When monoclinic Se5 Te3 W4 (Cm) is calculated with MACE-MPA-0+D3(BJ) (machine-learned potential), the heat of formation is -0.40 eV atom⁻¹.
When rhombohedral C1 N1 Nb2 (R-3m) (+1.6% uniaxial deformation along [0001], cell otherwise fixed) is calculated with PET-MAD-S 1.6 (machine-learned potential), the total energy per atom referenced to zero strain is 3.772 meV per atom and the uniaxial tensile stress (negative in compression) is 6.661 GPa.
We ran PBE+D3(BJ) on tetragonal As1 In2 Sb1 (P4mm) and found that its theoretical density is 6.919 g/cm^3, its average nearest-neighbor distance is 2.873 Å, its a-axis length is 4.706 Å, its length of lattice vector c is 4.620 Å and its average of the 4 shortest interatomic distances from the As site is 2.835 Å.
When rhombohedral Ir1 Li2 Mo1 O6 (R3) is calculated with PBEsol, the theoretical density is 6.649 g/cm^3, the average nearest-neighbor distance is 1.934 Å, the a-axis length is 5.068 Å, the length of lattice vector c is 13.41 Å and the average of the 6 shortest interatomic distances from the Mo site is 1.919 Å.
When tetragonal La2 Mo1 Sb1 Se2 (P-4m2) is calculated with PET-OMat-S (machine-learned potential), the volume is 27.1 Å³/atom.
When BaFe2OS2 (Pmmn) is calculated with PBEsol, the volume is 19.7 Å³/atom.
When trigonal lanthanum scandate (LaScO3) (P3m1) is calculated with PBEsol, the volume is 13.6 Å³/atom. In experiments on LaScO3 (Pnma), the volume is 13.31 Å³/atom (diffraction).
We ran PBEsol on delta-tungsten mononitride (P-6m2) (+3% biaxial strain parallel to (0001)) and found that its electronic density of states near the Fermi level (within about 0.2 eV) is 0.502 states/eV per atom, its average Fermi velocity is 6.981 10⁵ m/s, its total energy per atom referenced to zero strain is 34.99 meV per atom and its average of the two in-plane principal stresses (tension taken as positive) is 18.43 GPa.
When tetragonal Ba1 O6 Sn1 Sr1 Zr1 (P4/nmm) is calculated with PBE (remark: doubtful: it includes the strain energy of another functional's geometry), the configurational energy (F-43m ordering taken as zero) is 17.37 meV per atom.
We ran HSE06 on Pb2TiSnO6 (P4/mmm) (at 15 GPa) and found that its theoretical smallest direct gap is 2.935 eV.
We ran PBEsol on YVAs2 (P4/mmm) (+3% biaxial strain in the (001) plane, other dimensions held) and found that its total magnetic moment per atom is 0.00 μ_B/atom.
We ran rigid-ion Morse (force field) on magnesium metagermanate ilmenite (under uniaxial strain of +0.75% in the [11-20] direction) and found that its total energy per atom referenced to zero strain is 0.522 meV per atom and its uniaxial tensile stress (negative in compression) is 2.251 GPa.
We ran PET-OMAD-S (machine-learned potential) on hexagonal N2 Nb1 Ta1 (P-6m2) (under uniaxial strain of -1% in the [0001] direction) and found that its volume is 10.6 Å³/atom.
We ran PBE on tetragonal La2 Ni3 Ru1 Si4 (P4mm) and found that its largest local magnetic moment (spin contribution) is 0.000 μ_B.
When a two-dimensional (2D) nanosheet of Mo1 S2 Se2 Ta1 is calculated with r2SCAN, the electronic density of states near the Fermi level (within about 0.2 eV) is 0.372 states/eV per atom.
We ran PBEsol on cubic Ni1 W2 (Fm-3m) and found that its electronic density of states near the Fermi level (within about 0.2 eV) is 1.219 states/eV per atom.